{"compound": "Ga3AlSb3As", "space_group": "Pm", "method": "HSE06", "mean atomic volume [Å^3/atom]": 27}
{"compound": "Te", "space_group": "P3121", "system": "at 1 gigapascals", "method": "r²SCAN+D3(BJ)", "mean atomic volume [Å^3/atom]": 33, "lab value": "Te (P3121) at ambient pressure: volume = 34.00 Å³/atom (diffraction)"}
{"compound": "hexagonal CdS", "method": "LDA", "mean atomic volume [Å^3/atom]": 24, "lab value": "volume = 25.12 Å³/atom (diffraction)"}
{"compound": "SnCdCu2S2Se2", "space_group": "Fmm2", "method": "HSE06", "mean atomic volume [Å^3/atom]": 23}
{"compound": "Ag2ZnPbS2Te2", "space_group": "Fmm2", "method": "PET-OMAD-S (machine-learned potential)", "mean atomic volume [Å^3/atom]": 27}
{"compound": "Zr2AsPTeSe", "space_group": "Cm", "method": "PBEsol", "mean atomic volume [Å^3/atom]": 20}
{"compound": "Al2Rh3La", "space_group": "P6/mmm", "method": "r2SCAN", "mean atomic volume [Å^3/atom]": 17}
{"compound": "Co3Fe2Mn", "space_group": "P4/mmm", "system": "+2.4% isotropic strain within the (110) plane", "method": "r2SCAN", "mean atomic volume [Å^3/atom]": 12}
{"compound": "MoNAs", "space_group": "C2/m", "method": "PBEsol", "mean atomic volume [Å^3/atom]": 13}
{"compound": "Li6NCl3", "space_group": "P-3m1", "method": "r2SCAN", "mean atomic volume [Å^3/atom]": 14}
{"compound": "SnHf2S2Se4", "space_group": "P3m1", "system": "+3% isotropic strain within the (0001) plane", "method": "r²SCAN+D3(BJ)", "mean atomic volume [Å^3/atom]": 26}
{"compound": "Ca2NaKI2Br4", "space_group": "Amm2", "method": "r2SCAN", "mean atomic volume [Å^3/atom]": 34}